1. BeP₂ [C2/c]: HSE06 hybrid DFT theoretical band gap 1.56 eV
2. SrCuHf₇O₁₆ [P1]: PBE0 theoretical band gap 4.45 eV
3. Ca₃Ga₂N₄ [I4₁/acd]: HSE06 hybrid DFT theoretical band gap 2.79 eV
4. Sc₂Mo [P4/nmm]: r2SCAN meta-GGA theoretical band gap 0.00 eV
5. Sr2ZnTeO6 [C2/m]: HSE06 hybrid DFT theoretical band gap 3.51 eV; vs measured: band gap 4.14 eV (powder, 298 K, diffuse reflectance)
6. Mg₁₆Co₁₅SnGe₁₆ [I4̄2m]: DFT (PBEsol) theoretical band gap 0.00 eV
7. CdGa₄Sb₄Te [R3m]: HSE06+D3 theoretical band gap 0.94 eV; vs measured: CdGa4Sb4Te (alloy, F-43m): band gap 0.8 eV (300 K, handbook value)
8. Ag₃SF [R3]: HSE06 hybrid DFT theoretical band gap 1.49 eV
9. NiFeV₄O₁₂ [C2/m]: r2SCAN meta-GGA theoretical band gap 0.14 eV
10. PbY₂Te₄ [P2/m]: r2SCAN+rVV10 theoretical band gap 1.40 eV
11. AlAsSe₃ [P2₁]: r2SCAN+rVV10 theoretical band gap 1.81 eV
12. ScIn31O48 [R3]: r2SCANh theoretical band gap 2.79 eV
13. Y₂GaSi [P2₁/m]: r2SCAN meta-GGA theoretical band gap 0.00 eV
14. Pd(NO₃)₂ [P2₁/c]: evGW0 theoretical band gap 4.41 eV
15. In(CH₂N₂)(CH₃PO₃N₂)(CH₅PO₃N₂)₂(OH)·2H₂O [P1]: HSE06+D3 theoretical band gap 5.30 eV
16. CuSbS₃ [Pnma]: HSE06 hybrid DFT theoretical band gap 0.00 eV
17. ZnCN₂ [I4̄2d], start: r²SCAN: GW (G₀W₀@r2SCAN) theoretical band gap 5.62 eV; vs measured: band gap 4.32 eV (indirect gap)
18. Ca₁₆Mg₇TiBi₁₆ [P1]: HSE06 hybrid DFT theoretical band gap 0.73 eV
19. Ag2CdGeS4 [Pc]: HSE06 hybrid DFT theoretical band gap 2.04 eV; vs measured: Ag2CdGeS4 (Pna21): optical gap 2.32 eV (at an unstated temperature, by diffuse reflectance spectroscopy)
20. Zn₂SnSe₄ [I4̄2m]: HSE06 hybrid DFT theoretical band gap 1.99 eV
21. Mg₁₅NbSi₁₆O₄₈ [Cm]: HSE06 hybrid DFT theoretical band gap 2.48 eV
22. Cu₂BeSnTe₄ [I4̄]: HSE06 hybrid DFT theoretical band gap 0.74 eV
23. Cr₇ReN₁₆ [P6̄m2]: HSE06 hybrid DFT theoretical band gap 0.42 eV
24. MnInSi [I4/mmm]: r2SCAN meta-GGA theoretical band gap 0.00 eV
25. Sr₁₅ZnCo₈Nb₈O₄₈ [P1]: r2SCAN+U theoretical band gap 2.29 eV
26. YGa₁₁Al₄P₁₆ [I4̄2m], NM calculation: r2SCANh theoretical band gap 2.32 eV
27. Rb2NiF4 [I4/mmm]: HSE06 hybrid DFT theoretical band gap 6.25 eV
28. CsCdInF₆ [Imma]: HSE06 hybrid DFT theoretical band gap 5.41 eV
29. ZnTe [F-43m]: HSE06 hybrid DFT theoretical band gap 2.30 eV; vs measured: band gap 2.26 eV (bulk)
30. Mg₈Sc₁₅CrO₃₂ [R3̄m]: PBE0 theoretical band gap 5.73 eV
31. 2H-AgCoO₂ [P6₃/mmc]: r2SCAN+U+rVV10 theoretical band gap 1.73 eV
32. 2H-CuScO2 [P63/mmc]: HSE06 hybrid DFT theoretical band gap 3.67 eV; vs measured: CuScO2 (phase not stated): optical gap 3.3 eV